According to EAM (force field), PdNi3 [R-3m, no. 166] has an elastic stiffness c44 of 51.30 GPa, a Poisson's ratio (Hill) of 0.327, a longitudinal wave speed cL in a polycrystal of 4.891 km s⁻¹, a speed of sound (shear waves, polycrystal) of 2.479 km s⁻¹ and an elastic-constant Debye temperature TD of 360.3 K.
At the PET-OMAD-S (machine-learned potential) level, W4Ti [R-3m] shows an elastic stiffness c44 of 92.75 GPa, a Poisson's ratio (Hill) of 0.335, a longitudinal wave speed cL in a polycrystal of 4.735 km s⁻¹, a speed of sound (shear waves, polycrystal) of 2.360 km s⁻¹ and an elastic-constant Debye temperature TD of 315.5 K.
At the PET-MAD-S 1.6+D3(BJ) (machine-learned potential) level, AuCl [P4_2/ncm, no. 138] shows an elastic stiffness c44 of 4.25 GPa and a Poisson's ratio (Hill) of 0.375.
At the DFT (PBE) level, Si3P4 [P6_3/m, no. 176] (remark: doubtful) shows an elastic stiffness c44 of 28.70 GPa, a Poisson's ratio (Hill) of 0.331, a longitudinal wave speed cL in a polycrystal of 7.104 km s⁻¹, a speed of sound (shear waves, polycrystal) of 3.568 km s⁻¹ and an elastic-constant Debye temperature TD of 426.6 K.
At the DFT (PBEsol) level, FeAl [Pm-3m] shows an elastic stiffness c44 of 152.2 GPa and a largest atomic spin magnetic moment of 0.734 Bohr magnetons. When it is measured, the ordered moment is 0 μB (for Fe).
At the MACE-MPA-0 (machine-learned potential) level, Ni2CuAl3 [P4mm, no. 99] shows an elastic stiffness c44 of 100.1 GPa and a Poisson's ratio (Hill) of 0.386.
At the MACE-MPA-0+D3(BJ) (machine-learned potential) level, LiScO2 [P4_12_12, no. 92] shows an elastic stiffness c44 of 27.04 GPa and a Poisson's ratio (Hill) of 0.354.
According to PET-OMAD-S (machine-learned potential), HfSiC2 [R3m, no. 160] has an elastic stiffness c44 of 21.80 GPa, a Poisson's ratio (Hill) of 0.351, a longitudinal wave speed cL in a polycrystal of 5.697 km s⁻¹, a speed of sound (shear waves, polycrystal) of 2.726 km s⁻¹ and an elastic-constant Debye temperature TD of 387.9 K.
At the DFT (PBEsol) level, Cu shows an elastic stiffness c44 of 92.55 GPa, a Poisson's ratio (Hill) of 0.341, a longitudinal wave speed cL in a polycrystal of 5.128 km s⁻¹, a speed of sound (shear waves, polycrystal) of 2.518 km s⁻¹ and an elastic-constant Debye temperature TD of 374.8 K. In experiments on it, the C44 is 75.6 GPa (fcc, single crystal, 298 K), the Poisson's ratio is 0.36 (>99.95% purity), the longitudinal speed of sound is 4660 m/s, or 4.66 km/s (sheet, grade M-1, acoustic wave velocities), the transverse speed of sound is 2.26 km/s (293 K, isotropic solid) and the Debye temperature is 320 K (approximate, rounded value).
At the MACE-MPA-0 (machine-learned potential) level, stishovite (SiO2) [P42/mnm] shows an elastic stiffness c44 of 226.6 GPa, a Poisson's ratio (Hill) of 0.210, a longitudinal wave speed cL in a polycrystal of 11.60 km s⁻¹, a speed of sound (shear waves, polycrystal) of 7.029 km s⁻¹ and an elastic-constant Debye temperature TD of 1151 K. Experimentally, SiO2 (P42/mnm) has a C44 of 252 GPa (stishovite (rutile structure), 298 K), a Poisson's ratio of 0.217 (stishovite, 298 K, isotropic aggregate average from single-crystal elastic constants), a longitudinal speed of sound of 11.9 km/s (stishovite), a transverse speed of sound of 7.17 km/s (at room temperature, by ultrasonic measurement, on a sintered polycrystal) and a Debye temperature of 1152 K (stishovite, 298 K).
At the SevenNet-0 (machine-learned potential) level, In4GaAs2P3 [I-4m2] shows an elastic stiffness c44 of 28.70 GPa.
At the r²SCAN+rVV10 level, Ga2AlAs2Sb [P3m1] shows an elastic stiffness c44 of 34.08 GPa, a Poisson's ratio (Hill) of 0.256, an empirical-model Hv of 5.920 GPa, a longitudinal wave speed cL in a polycrystal of 4.917 km s⁻¹, a speed of sound (shear waves, polycrystal) of 2.818 km s⁻¹ and an elastic-constant Debye temperature TD of 320.7 K.
According to DFT (PBEsol), TiAs [Fm-3m] has an elastic stiffness c44 of 41.26 GPa, a Poisson's ratio (Hill) of 0.275, a longitudinal wave speed cL in a polycrystal of 6.017 km s⁻¹, a speed of sound (shear waves, polycrystal) of 3.352 km s⁻¹ and an elastic-constant Debye temperature TD of 433.5 K.
At the PET-OMat-S (machine-learned potential) level, Ga5AlSb6 [R3, no. 146] shows an elastic stiffness c44 of 23.79 GPa, a Poisson's ratio (Hill) of 0.243, an empirical-model Hv of 4.152 GPa, a longitudinal wave speed cL in a polycrystal of 3.989 km s⁻¹, a speed of sound (shear waves, polycrystal) of 2.325 km s⁻¹ and an elastic-constant Debye temperature TD of 246.8 K.
At the MACE-MPA-0 (machine-learned potential) level, MgSnTe2 [P4/mmm, no. 123] shows an elastic stiffness c44 of 16.12 GPa, a Poisson's ratio (Hill) of 0.267, a longitudinal wave speed cL in a polycrystal of 3.429 km s⁻¹, a speed of sound (shear waves, polycrystal) of 1.935 km s⁻¹ and an elastic-constant Debye temperature TD of 206.3 K.
According to PET-OMat-S (machine-learned potential), ordered ZnS0.625Se0.375 [P3m1, no. 156] has an elastic stiffness c44 of 26.66 GPa.
According to MACE-MPA-0 (machine-learned potential), ordered Cd0.5Zn0.5S0.75Se0.25 [P3m1, no. 156] has an elastic stiffness c44 of 15.50 GPa, a Poisson's ratio (Hill) of 0.338, a longitudinal wave speed cL in a polycrystal of 4.217 km s⁻¹, a speed of sound (shear waves, polycrystal) of 2.087 km s⁻¹ and an elastic-constant Debye temperature TD of 241.4 K.
At the DFT (PBE) level, B2 RuV [Pm-3m] shows an elastic stiffness c44 of 102.1 GPa, a Poisson's ratio (Hill) of 0.354, a longitudinal wave speed cL in a polycrystal of 6.215 km s⁻¹, a speed of sound (shear waves, polycrystal) of 2.956 km s⁻¹ and an elastic-constant Debye temperature TD of 415.3 K.
At the PET-OMat-S (machine-learned potential) level, Sr2CdMoS6 [I4/m, no. 87] shows an elastic stiffness c44 of 15.52 GPa, a Poisson's ratio (Hill) of 0.359, a longitudinal wave speed cL in a polycrystal of 4.433 km s⁻¹, a speed of sound (shear waves, polycrystal) of 2.076 km s⁻¹ and an elastic-constant Debye temperature TD of 245.2 K.
At the MACE-MPA-0+D3(BJ) (machine-learned potential) level, La5YO9 [P3m1] shows an elastic stiffness c44 of 63.97 GPa, a Poisson's ratio (Hill) of 0.366, a longitudinal wave speed cL in a polycrystal of 4.962 km s⁻¹, a speed of sound (shear waves, polycrystal) of 2.279 km s⁻¹ and an elastic-constant Debye temperature TD of 305.4 K.
According to DFT-LDA, ordered GeTe0.25Se0.75 [R3m, no. 160] has an elastic stiffness c44 of 41.67 GPa, a Poisson's ratio (Hill) of 0.228, a longitudinal wave speed cL in a polycrystal of 3.959 km s⁻¹, a speed of sound (shear waves, polycrystal) of 2.352 km s⁻¹ and an elastic-constant Debye temperature TD of 273.6 K.
At the MACE-MPA-0 (machine-learned potential) level, ordered InP0.5As0.25Sb0.25 [R3m, no. 160] shows an elastic stiffness c44 of 17.56 GPa, a Poisson's ratio (Hill) of 0.330, an empirical-model Hv of 3.098 GPa, a longitudinal wave speed cL in a polycrystal of 4.002 km s⁻¹, a speed of sound (shear waves, polycrystal) of 2.018 km s⁻¹ and an elastic-constant Debye temperature TD of 217.8 K.
At the PET-OMat-S (machine-learned potential) level, Mn3Fe3Pb2 [P-6m2] shows an elastic stiffness c44 of 42.23 GPa, a Poisson's ratio (Hill) of 0.225, a longitudinal wave speed cL in a polycrystal of 3.392 km s⁻¹, a speed of sound (shear waves, polycrystal) of 2.022 km s⁻¹ and an elastic-constant Debye temperature TD of 265.5 K.
At the PET-OMat-S (machine-learned potential) level, SrAs2O6 [P-31m, no. 162] (cell parameters taken from CaAs2O6) shows an elastic stiffness c44 of 65.64 GPa, a Poisson's ratio (Hill) of 0.304, a longitudinal wave speed cL in a polycrystal of 6.919 km s⁻¹, a speed of sound (shear waves, polycrystal) of 3.668 km s⁻¹ and an elastic-constant Debye temperature TD of 533.2 K.
At the PET-OMat-S+D3(BJ) (machine-learned potential) level, In3Al3PAs5 [P3m1] shows an elastic stiffness c44 of 27.04 GPa, a Poisson's ratio (Hill) of 0.292, an empirical-model Hv of 4.638 GPa, a longitudinal wave speed cL in a polycrystal of 4.771 km s⁻¹, a speed of sound (shear waves, polycrystal) of 2.587 km s⁻¹ and an elastic-constant Debye temperature TD of 293.7 K.
At the DFT (PBEsol) level, CSi11 [P3m1, no. 156] shows an elastic stiffness c44 of 56.50 GPa, a Poisson's ratio (Hill) of 0.252, an empirical-model Hv of 8.877 GPa, a longitudinal wave speed cL in a polycrystal of 8.572 km s⁻¹, a speed of sound (shear waves, polycrystal) of 4.938 km s⁻¹ and an elastic-constant Debye temperature TD of 618.1 K.
At the SevenNet-l3i5 (machine-learned potential) level, ordered Ba0.5Sr0.5RuO3 [P4/mmm, no. 123] shows an elastic stiffness c44 of 63.05 GPa.
According to MACE-MPA-0 (machine-learned potential), AlNbC2 [P-6m2, no. 187] has an elastic stiffness c44 of 62.88 GPa, a Poisson's ratio (Hill) of 0.327, a longitudinal wave speed cL in a polycrystal of 7.713 km s⁻¹, a speed of sound (shear waves, polycrystal) of 3.911 km s⁻¹ and an elastic-constant Debye temperature TD of 560.8 K.
At the PW91 level, omega-Ta shows an elastic stiffness c44 of -5.96 GPa.
According to MACE-MPA-0 (machine-learned potential), AuCuGa2O4 [P-6m2, no. 187] has an elastic stiffness c44 of 25.50 GPa, a Poisson's ratio (Hill) of 0.339, a longitudinal wave speed cL in a polycrystal of 4.854 km s⁻¹, a speed of sound (shear waves, polycrystal) of 2.394 km s⁻¹ and an elastic-constant Debye temperature TD of 348.8 K.
According to MACE-MPA-0 (machine-learned potential), FeInO3 [R32, no. 155] (remark: not the ground state) has an elastic stiffness c44 of 63.83 GPa.
At the SevenNet-l3i5 (machine-learned potential) level, Cd2ZnSe3 [I-4m2, no. 119] shows an elastic stiffness c44 of 21.81 GPa, a Poisson's ratio (Hill) of 0.350, a longitudinal wave speed cL in a polycrystal of 3.638 km s⁻¹, a speed of sound (shear waves, polycrystal) of 1.748 km s⁻¹ and an elastic-constant Debye temperature TD of 193.3 K.